According to sX-LDA, Ga2TeSe (P3m1) has a computed min. direct gap of 0.900 eV and a harmonic mean of the directional hole effective masses of 0.222 m_e. Experimentally, GaTe0.5Se0.5 (alloy, monoclinic, C2/m) has a band gap of 1.8 eV (nanostructure, photoluminescence). At the rev-vdW-DF2 level, S (R-3) (at 1.5 GPa) shows a computed min. direct gap of 1.804 eV. According to DD-r2SCANH, CClN (Pmmn) has a computed min. direct gap of 9.934 eV. According to GAM, LuOF (R-3m) (fixed TbOF cell) has a computed min. direct gap of 5.112 eV. According to rev-vdW-DF2, beta-InSe (P63/mmc) (+3.6% shear strain between [1-100] and [11-20]) has a computed min. direct gap of 0.220 eV. As measured, unstrained InSe (P63/mmc) has a band gap of 1.34 eV (single crystal, 17 K, optical absorption edge). According to HSE06+D3(BJ), NOCl (Pnma) has a computed min. direct gap of 2.938 eV. According to rev-vdW-DF2, N2S7 (P-1) has a computed min. direct gap of 1.740 eV. At the r2SCAN meta-GGA level, SrCaS2O8 (R-3) shows a computed min. direct gap of 6.973 eV. According to r2SCAN+D3(BJ), Ge3As2Sb (C2/m) has a computed min. direct gap of 0.193 eV. At the PBE0-1/3 level, CdAl4SbAs3Se (Pm) (+2.25% biaxial strain in the (100) plane) shows a computed min. direct gap of 2.588 eV. According to r2SCAN meta-GGA, Au2CdSnS4 (Pmn21) (fixed Au2CdGeS4 cell) has a computed min. direct gap of 1.140 eV. According to ωB97X, BaCaPb (Pnma) has a computed min. direct gap of 3.896 eV. At the HSE06 hybrid DFT level, Cd3Al2Se6 (R3) (fixed Zn3Al2Se6 cell) shows a computed min. direct gap of 2.538 eV. At the optB88-vdW level, moissanite-6H (SiC) shows a computed min. direct gap of 3.285 eV. In experiments on SiC (cubic, F-43m), the smallest direct gap is 6.0 eV (300 K). According to HSE06 hybrid DFT, Ag2ZnSiTe4 (I-4) has a computed min. direct gap of 1.563 eV. According to r2SCAN+D3(BJ), C2H2N6O4 (P21/c) (at 1.5 gigapascals) has a computed min. direct gap of 3.375 eV. At the HSE06+D3 level, C8H4As2 (P21/c) shows a computed min. direct gap of 2.351 eV and a harmonic mean of the directional hole effective masses of 1.643 m_e. According to DFT (PBEsol), CsHgN3O6 (R3) (-4.5% biaxial strain in the (0001) plane, other dimensions held) has a computed min. direct gap of 1.886 eV. According to DFT (PBEsol), wurtzite-stannite Cu2CdGeS4 (+1.6% strain along [001], no Poisson relaxation) has a computed min. direct gap of 0.387 eV. Experiment gives unstrained Cu2CdGeS4 (orthorhombic, Pmn21) a band gap of 2.05 eV. At the HSE03 level, Ge2H6O2Se (Cmcm) shows a computed min. direct gap of 3.631 eV. According to TASK, BaZnS2O8 (P-3) has a computed min. direct gap of 7.909 eV. According to HSE06+D3, SOCl2 (P21/c) (at 2 GPa) has a computed min. direct gap of 5.030 eV. According to HSE06 hybrid DFT, PNO (Cc) has a computed min. direct gap of 7.211 eV, a Hill shear modulus of 58.74 GPa, a VRH Young's modulus of 129.7 GPa, a polycrystalline Poisson's ratio ν (Hill average) of 0.104, a longitudinal sound velocity vl (polycrystalline) of 7.093 km/s and an aggregate shear-wave velocity VS of 4.715 km/s. At the MGGAC level, LaGeTe3 (P-31m) (fixed LaSiTe3 cell) shows a computed min. direct gap of 1.443 eV. According to HSE06+D3(BJ), C9H5N (P-1) (biaxially strained by -1.5% in the (001) plane) has a computed min. direct gap of 3.914 eV. At the GLLB-SC level, Ba2CdN2 (I4/mmm) shows a computed min. direct gap of 1.634 eV. According to mBEEF, CaB2F8 (P-3m1) (biaxially strained by +1.6% in the (0001) plane) has a computed min. direct gap of 8.434 eV. At the GW (G₀W₀@r2SCAN) level, Mo3Se4Te2 (P3m1) (at 3 gigapascals) shows a computed min. direct gap of 1.300 eV. According to r2SCANh, C28H14O6 (P21/c) (at 4 GPa) has a computed min. direct gap of 0.986 eV. According to TASK, NaLiWO4 (I-4) has a computed min. direct gap of 6.419 eV. According to HSE06+D3, C2Cl4 (P21/c) (at 2 GPa) has a computed min. direct gap of 4.677 eV and a harmonic mean of the directional hole effective masses of 2.603 m_e. According to GW (G₀W₀@PBE), 1T-HfSe2 has a computed min. direct gap of 2.441 eV. In experiments on HfSe2 (P-3m1), the smallest direct gap is 2.02 eV (1T, reflectivity).